monoclinic GaAl3Ir2Zr2 (Cm) (ε_biax = +2% in the (010) plane) was studied in PET-OMat-S (machine-learned potential), where its volume equals 17.4 Å³/atom.
Within r²SCAN, orthorhombic Ni3MnFe (Imm2) (remark: doubtful: it relaxed to a cell whose proportions differ from the given one's by over 8%) is found to have a volume of 11.5 Å³/atom.
tetragonal MgFe2MnN (P4/mmm) (ε_biax = +2% in the (001) plane) was studied in PBEsol, where its volume equals 11.0 Å³/atom.
monoclinic InBi2S4I (C2/m) was studied in r²SCAN, where its volume equals 27.7 Å³/atom.
Within rev-vdW-DF2, orthorhombic MnGeO2 (Cmc2_1) (ε_biax = +1% in the (010) plane) is found to have a volume of 13.7 Å³/atom.
tetragonal PtVTi2N (P4/mmm) (ε_biax = -0.5% in the (110) plane) was studied in vdW-DF-C09, where its volume equals 12.8 Å³/atom.
Within HSE06, cubic InS (F-43m) (at a pressure of 1.5 GPa) is found to have a volume of 29.4 Å³/atom. Experiment gives InS (Pnnm) at ambient pressure a volume of 23.29 Å³/atom (diffraction).
Within HSE06, In2SnGeGa2Se6 (Amm2) is found to have a volume of 23.8 Å³/atom.
Within PBEsol, monoclinic Ga8Si3GeO4 (C2) (ε_biax = -1.5% in the (100) plane) is found to have a volume of 16.3 Å³/atom.
Within HSE06, monoclinic Ta2SrO6 (C2/m) (ε_biax = +1.5% in the (100) plane) is found to have a volume of 15.1 Å³/atom. Measurements on unstrained Ta2SrO6 (Pnma) find a volume of 13.12 Å³/atom (diffraction).
tetragonal Ni3IrZr2Si4 (P-4m2) (ε_biax = +1% in the (001) plane) was studied in PET-OMat-S (machine-learned potential), where its volume equals 14.3 Å³/atom.
SrCa7Ni4 (P1) (+4.5% biaxial strain in the (100) plane) was studied in PBEsol, where its volume equals 30.1 Å³/atom.
Within GFN1-xTB (tight binding), tetragonal Cu8Ru (I4/mmm) is found to have a volume of 14.0 Å³/atom.
orthorhombic MoNb2O8 (Cmm2) (under uniaxial strain of -1.2% in the [010] direction) was studied in PET-MAD-S 1.6 (machine-learned potential), where its volume equals 14.0 Å³/atom.
tetragonal Mg3BN3 (P4/mmm) (ε_biax = -1% in the (001) plane) was studied in MACE-MPA-0 (machine-learned potential), where its volume equals 10.7 Å³/atom. Experimentally, unstrained Mg3BN3 (P63/mmc) has a volume of 12.46 Å³/atom (diffraction).
Within HSE06, zircon-type LuVO4 (I41/amd) is found to have a volume of 12.9 Å³/atom. Experiment gives it a volume of 12.80 Å³/atom (298 K, diffraction).
C15 PbAu2 (ε_biax = -1% in the (001) plane) was studied in EAM (force field), where its volume equals 21.0 Å³/atom. Experimentally, unstrained PbAu2 (Fd-3m) has a volume of 20.75 Å³/atom (diffraction).
rhombohedral AgYO2 (R-3m) was studied in PBEsol, where its volume equals 16.1 Å³/atom.
Within PBEsol, BaTiV2O8 (P-3m1) is found to have a volume of 15.3 Å³/atom.
cubic Fe2AlSi (Fm-3m) was studied in PBEsol, where its volume equals 10.7 Å³/atom.
Within r²SCAN+D3(BJ), monoclinic S2As2O9 (P2_1/c) (at a pressure of 1 GPa) is found to have a volume of 13.2 Å³/atom. In the lab, S2As2O9 (P21/c) at ambient pressure shows a volume of 14.13 Å³/atom (diffraction).
Zn2Cd2SSe2Te (Amm2) was studied in HSE06, where its volume equals 26.5 Å³/atom.
Within PET-MAD-S 1.6 (machine-learned potential), hexagonal Ru2B3 (P6_3/mmc) (at a pressure of 5 GPa) is found to have a volume of 9.2 Å³/atom. Measurements on Ru2B3 (P63/mmc) at ambient pressure find a volume of 9.36 Å³/atom (diffraction).
Within PBEsol, trigonal Sc3As2Se (P-3m1) (under uniaxial strain of +1% in the [11-20] direction) is found to have a volume of 19.9 Å³/atom.